| crystal | symmetry | case | method | remark | result | expt. |
|---|---|---|---|---|---|---|
| blue gold (AuIn2) | - | - | r²SCAN | without LO-TO splitting | maximum zone-center phonon frequency (no LO-TO splitting) 120 1/cm | - |
| HfV3Si8 | No. 38 | - | GGA-PBE | - | computed VBM–CBM gap 0.0 eV | - |
| β′-AgZn | Pm-3m | -2.25% biaxial strain in the (001) plane | WC | - | atomic volume 15 Å³ per atom | unstrained AgZn (Pm-3m): volume = 15.72 Å³/atom (diffraction) |
| CoNi4Si10 | No. 12 | uniaxial strain ε = +3% along [010] | GGA-PBE | - | computed VBM–CBM gap 0.0 eV | - |
| Ti5Nb | No. 47 | - | PET-MAD-S 1.6 (machine-learned potential) | doubtful: it relaxed to a cell whose proportions differ from the given one's by over 8% | atomic volume 18 Å³ per atom | - |
| zinc germanium nitride (ZnGeN2) | No. 33 | in the ZnSiN2 lattice | GGA-PBE | - | computed minimum direct band gap 2.279 eV | unstrained ZnGeN2 (Pna21): band gap = 3.2 eV |
| lithium hexafluorophosphate (LiPF6) | No. 148 | +3% equibiaxial strain in (0001) | GGA-PBE | - | lowest zone-center optical phonon frequency (negative if imaginary) 34.30 1/cm; ⟨ε∞⟩ 1.820; direction-averaged n(0) 1.349; extraordinary minus ordinary refractive index 0.000 | - |
| Cu3Au-type Ag3Au | - | - | AM05 | - | atomic volume 17 Å³ per atom | - |
| NaFe2Ge3O9 | P-1 | - | r²SCAN | - | maximum local spin moment 4.060 μ_B | - |
| yttrium niobate (YNbO4) | No. 14 | uniaxial strain ε = +1.2% along [001] | GGA-PBE | doubtful: the differences between the cells may be largely numerical noise or rounding | hole conductivity effective mass (directional harmonic mean) 5.091 mₑ | - |
| BiSi3 | No. 229 | -1% equibiaxial strain in (001) | LDA (VWN) | - | DOS within ~0.2 eV of EF 0.544 states/eV per atom | - |
| In2NAs | No. 160 | biaxially strained by -3% in the (0001) plane, cell otherwise fixed | GGA-PBE | - | DOS within ~0.2 eV of EF 0.196 states/eV per atom; average Fermi velocity 3.847 10⁵ m/s; E_strained − E_unstrained 20.12 meV per atom; average in-plane stress (σxx + σyy)/2 (tensile > 0) -5.168 GPa | - |
| indium bismuthide (InBi) | No. 59 | -1% equibiaxial strain in (001) | r2SCAN+D4 | doubtful: it includes the strain energy of another functional's geometry | E_strained − E_unstrained 3.592 meV per atom | - |
| PtTl4 | Im-3m | at 3 GPa | LAK | - | DOS within ~0.2 eV of EF 0.634 states/eV per atom | - |
| NaCrTe2 | R-3m | - | r²SCAN | doubtful: the gap is so narrow that the bands may be inverted | hole conductivity effective mass (directional harmonic mean) 0.409 mₑ | - |
| AgAuSn8 | No. 21 | - | SevenNet-0 (machine-learned potential) | doubtful: it relaxed to a cell whose proportions differ from the given one's by over 8% | Hill shear modulus 6.84 GPa; E_Hill 19.57 GPa; isotropic Poisson ratio (VRH) 0.430; isotropic aggregate VP 2.676 km/s; polycrystalline transverse sound velocity 0.936 km/s; θD from the mean sound velocity 106.0 K | - |
| GeSi2O6 | No. 21 | uniaxial strain ε = +1% along [010] | GGA-PBE | - | computed minimum direct band gap 4.422 eV | - |
| Ge4S3Se5 | No. 5 | +1% equibiaxial strain in (001) | r²SCAN | - | effective mass of electrons 0.95 mₑ | - |
| Ba2VNbO6 | P4/mmm | +0.75% uniaxial strain along [001] | GGA-PBEsol | doubtful | maximum local spin moment 1.383 μ_B | - |
| rock-salt cesium bromide | - | - | r²SCAN | - | atomic volume 49 Å³ per atom | - |
| GeBiSbTe4 | No. 119 | - | GGA-PBEsol | - | atomic volume 31 Å³ per atom | - |
| AlBN2 | No. 8 | - | rev-vdW-DF2 | - | a 13.48 Å; b 2.716 Å; lattice constant c 7.034 Å; theoretical density 2.908 g cm⁻³; mean NN distance 1.593 Å; lattice parameter β (conventional cell) 118.9 degrees | - |
| CdMnS2 | No. 8 | +2.4% axial strain along [100] at fixed cross-section | PET-OMat-S+D3(BJ) (machine-learned potential) | - | E_strained − E_unstrained 3.375 meV per atom; longitudinal stress in uniaxial tension (+) or compression (−) 1.944 GPa | - |
| TaTiRu2Rh2Co2 | No. 47 | -1.2% equibiaxial strain in (001) | GGA-PBEsol | - | a 3.645 Å; b 3.736 Å; lattice constant c 7.639 Å; theoretical density 12.05 g cm⁻³; mean NN distance 2.610 Å; minimum distance from Ta to its nearest neighbors 2.610 Å | - |